DFT results

DFT (PBEsol) gives orthorhombic TiNbO4 (space group F222, #22) (remark: doubtful) a density of states within about 0.4 eV of the Fermi energy of 0.504 states/eV per atom and a spin polarization ratio near the Fermi energy of 39.41 %.
r2SCAN meta-GGA gives the rutile magnesium fluoride(001) surface (space group P4_2/mnm, #136) (thickness t = 7.5 Å) a surface energy per unit area of 1.21 J m⁻².
rev-vdW-DF2 predicts that monoclinic MnNiP2S6 (space group C2, #5) has a maximum local spin moment of 4.227 μB.
GFN1-xTB (tight binding) gives germanium-IV a mean atomic volume of 22.6 A^3/atom. As measured, Ge (Fd-3m) has a volume of 22.63 Å³/atom (298 K, diffraction).
DFT (PBE) predicts that Fe2CoPt2Mn3 (space group C2/m) has a density of states within about 0.4 eV of the Fermi energy of 1.210 states/eV per atom, a spin polarization ratio near the Fermi energy of -19.80 % and a maximum local spin moment of 3.229 μB.
PBE+D3(BJ) predicts that a thin (110)-oriented layer of indium nitride (InN) (thickness ≈ 8 Å) has a work function Φ of 4.43 eV.
PBE+D3(BJ) predicts that a neutral Bi interstitial in Bi2BrI5 (space group Cm) (24-atom cell) has a max. displacement of host atoms of 1.931 Å.
PET-MAD-S 1.6 (machine-learned potential) predicts that neutral carbon on the silicon site (C_Si) (3-fold site) in monoclinic Ge5Si2C5 (space group Pm, #6) (vs. pure elements, 24 atoms/cell) has a defect formation enthalpy ΔH_f of 3.83 eV.